Simulation summary

With PBEsol, we obtain for ZnCd3STe3 (Cm) a volume of 30 Å³ per atom.

Calculations on K3PS4 (I-43m) with r²SCAN yield an electron band mass of 0.73 mₑ.

Calculations on W2IrRh (Pmm2) with HSE12 yield a volume of 15 Å³ per atom.

With rVV10, we obtain for LuInSe2 (R3m) a calculated energy band gap of 0.5 eV.

Calculations on Ga2Al3As5 (R3m) with r²SCAN yield a frequency of the lowest Γ-point optical mode (negative values denote imaginary frequencies) of 50.63 cm-1, a directionally averaged lattice thermal conductivity κL at 300 K of 39.85 W/mK, a phonon thermal conductivity perpendicular to the c-axis at 300 K of 46.41 W/mK and a mean κ_lat of the monoisotopic crystal at T = 300 K of 40.33 W/mK.

Calculations on CaMg2P2O8 (P-3) with r²SCAN (remark: without LO-TO splitting) yield a highest optical phonon frequency at Γ of 1197 cm-1.

Calculations on InAl3N3Sb (P3m1) with vdW-DF3-opt1 yield a volume of 16 Å³ per atom.

Calculations on Ni3Sn (I4/mmm) with PBEsol yield an ab-plane ρ × λ of 12.69 10⁻¹⁶ Ω m², a c-axis resistivity–mean free path product of 6.043 10⁻¹⁶ Ω m² and a relative total energy (Pm-3m phase taken as zero) of 24.49 meV/atom.

Calculations on TaPtAl (F-43m) with PET-MAD-S 1.6 (machine-learned potential) (remark: without LO-TO splitting) yield a highest optical phonon frequency at Γ of 295 cm-1.

With rMS-RPBEl, we obtain for CaMgInZn2 (F222) a volume of 23 Å³ per atom.

With HISS, we obtain for Pd2AgSb (Fm-3m) a frequency of the lowest Γ-point optical mode (negative values denote imaginary frequencies) of 112.0 cm-1.

Calculations on KGaSe2 (C2/c) (+0.8% biaxial strain in the (001) plane) with r²SCANh yield a calculated smallest valence-to-conduction band gap at the same k-point of 3.525 eV.

In the lab, unstrained TiPt3 (L1_2, Pm-3m) shows a = 3.916 Å. Calculations on Cu3Au-type TiPt3 (ε_[111] = -2%, uniaxial) with r²SCAN yield a lattice parameter a of 3.910 angstrom, a crystallographic density Dx of 17.60 g/cc, a mean distance to the closest neighbouring atom of 2.741 angstrom, a shortest Ti–neighbor distance in the first coordination shell of 2.741 angstrom, a longest center-to-vertex distance in the Ti coordination polyhedron of 2.788 angstrom and an average strain perpendicular to the loading direction of 0.563 %.

Calculations on MgAg2SiSe4 (I-42m) with SCAN yield a volume of 25 Å³ per atom.

With LDA, we obtain for Ga2S2Te (I4_1md) a calculated smallest valence-to-conduction band gap at the same k-point of 1.993 eV.

With HSE06, we obtain for V2MoAu (P4/mmm) a Debye temperature (elastic) of 311.8 K.

Calculations on Al2AuZn3 (R-3m) with PBEsol (remark: without LO-TO splitting) yield a highest optical phonon frequency at Γ of 292 cm-1.

Calculations on In6GaP2As5 (R3m) with PBEsol yield a calculated energy band gap of 0.0 eV.

With PBEsol, we obtain for K2TlVSe4 (I-42m) (+2% uniaxial strain along [001], other dimensions held) a strain energy of 2.044 meV/atom and a uniaxial stress (+ tensile, − compressive) of 1.091 GPa.

When KBiSe2 (R-3m) at ambient pressure is measured, the band gap is 1.09 eV (powder, diffuse reflectance). With WC, we obtain for KBiSe2 (R3m) (pressure: 6 GPa) a calculated energy band gap of 1.1 eV.

Calculations on SnSi3 (R3m) (-1.6% biaxial strain in the (0001) plane) with PBEsol yield a strain energy of 6.463 meV/atom and an average in-plane stress (σxx + σyy)/2 (tensile > 0) of -2.635 GPa.

Calculations on wolframite-type scandium orthoniobate with PET-OMAD-S (machine-learned potential) yield an incompressibility of 166 GPa.

Calculations on B20 PdAl ((001)-plane biaxial strain: +1%) with MS1 yield a volume of 14 Å³ per atom.

Calculations on HfScAg8 (P4/m) with r²SCAN yield a ΔEf of -0.1 eV/atom.

With PBEsol, we obtain for Na2AgF3 (Immm) a frequency of the lowest Γ-point optical mode (negative values denote imaginary frequencies) of 75.99 cm-1, an orientationally averaged electronic relative permittivity εr,∞ of 2.634 and a directionally averaged long-wavelength refractive index of 1.623.

Calculations on TaRuNi4 (F-43m) with LDA yield a spin polarisation in the vicinity of the Fermi level of -2.14 % and a maximum site-projected spin moment of 0.254 μB.

With PBEsol, we obtain for Ta3Nb5Au2 (Amm2) (pressure: 8 GPa) a calculated energy band gap of 0.0 eV.

In the lab, VNi2Al (Fm-3m) shows a band gap of 0 eV (Heusler, a metal, no gap). Calculations on VNi2Al (Fm-3m) with HSE06 yield a calculated energy band gap of 0.0 eV.

With MS-B86bl, we obtain for Cd4RhCu (I422) a mean density of states in a window of roughly ±0.2 eV centred on EF of 0.223 states/eV per atom.

With PBEsol, we obtain for AuCu2Al (Pmmm) (in the AuCu2Zn lattice) a mean density of states in a window of roughly ±0.2 eV centred on EF of 0.297 states/eV per atom, a mean Fermi velocity ⟨vF⟩ of 9.584 10⁵ m/s, an isotropically averaged Drude plasma energy of 7.900 eV and a direction-averaged resistivity scaling figure of merit (ρ0λ) of 8.411 10⁻¹⁶ Ω m².

Calculations on TiCo2Al2 (I4/mmm) (pressure: 2 GPa) with HSE06 (remark: doubtful: it relaxed to a cell whose proportions differ from the given one's by over 8%) yield a frequency of the lowest Γ-point optical mode (negative values denote imaginary frequencies) of 170.1 cm-1.

Calculations on WMn2Si (Fm-3m) with RPA@r²SCAN yield a ΔEf of -0.2 eV/atom.